Computed values

PtTe (P6₃/mmc); DFT (PBEsol); atomic volume: 21 Å³/atom [experiment: volume = 19.93 Å³/atom (diffraction)]
LuSiNO₂ (Imma); DFT (r2SCAN); ρ: 8.837 g cm⁻³; average distance from each atom to its closest neighbor: 1.907 Å; length of lattice vector a: 5.045 Å; unit-cell edge length b: 7.198 Å; unit-cell edge length c: 5.155 Å; mean bond length between the Si site and its 6 nearest neighbours: 1.829 Å
C₄H₂₀B₄Cl₂N₂O₆ (P-1), at 2 GPa; HSE06+BSE; lowest direct exciton binding energy: 2.131 eV; EX (lowest bright state): 3.738 eV; refractive index n at 589 nm with electron-hole interaction: 1.737
CdSiP₂ (I-42d), +1.5% biaxial strain in the (001) plane; DFT (r2SCAN); atomic volume: 21 Å³/atom
Ni₄Cu₅Al₃ (P3m1); SOGGA; D(E) averaged from about 0.4 eV below to about 0.4 eV above EF: 0.479 states/eV per atom
Pb₂Mg₆Se₄Te₃S (Fmm2); hybrid DFT (HSE06); atomic volume: 31 Å³/atom
Pd₃AuZn (C2/c); hybrid DFT (HSE06); calculated Eg: 0.0 eV
CdIn₄Sb₄Se (R3m); DFT-LDA (remark: doubtful: it includes the strain energy of another functional's geometry); formation enthalpy: -0.2 eV atom⁻¹
Ba₂Hf₂ZrO₈ (C2/m); DFT-LDA; calculated Eg: 4.0 eV
Fe₂PtPd₃Ir₂ (Pmmm); optB88-vdW; D(E) averaged from about 0.2 eV below to about 0.2 eV above EF: 1.089 states/eV per atom; spin polarization near the Fermi level: -11.48 %; maximum local spin moment: 3.056 μB
Co₂FeNi₃ (P4/mmm); DFT (r2SCAN) (remark: doubtful: it includes the strain energy of another functional's geometry); formation enthalpy: 0.0 eV atom⁻¹
Sr₃Bi₂Se₆ (R-3m); DFT-LDA (remark: doubtful: it includes the strain energy of another functional's geometry); formation enthalpy: -1.4 eV atom⁻¹
Hf₂GaN (R-3m), -1.5% uniaxial strain along [11-20]; DFT (r2SCAN); D(E) averaged from about 0.2 eV below to about 0.2 eV above EF: 0.335 states/eV per atom; average band velocity magnitude at EF: 5.614 10⁵ m/s; E(ε) − E(0): 2.828 meV atom⁻¹; uniaxial stress (+ tensile, − compressive): -3.832 GPa
thortveitite-type In₂Si₂O₇, -0.8% uniaxial strain along [001]; hybrid DFT (HSE06); calculated direct band gap: 4.809 eV; E(ε) − E(0): 0.427 meV atom⁻¹; uniaxial stress (+ tensile, − compressive): -1.268 GPa
Nb₃ZnIn₂ (P4/mmm); SG4; elastic tensor component C44: 97.32 GPa; VRH Poisson's ratio: 0.320; longitudinal wave speed cL in a polycrystal: 5.084 km s⁻¹; polycrystalline transverse sound velocity: 2.615 km s⁻¹; Debye temperature ΘD from the average sound velocity: 334.1 K
HgI (I4/mmm), -1% biaxial strain in the (001) plane; DD-r²SCANH; calculated direct band gap: 2.829 eV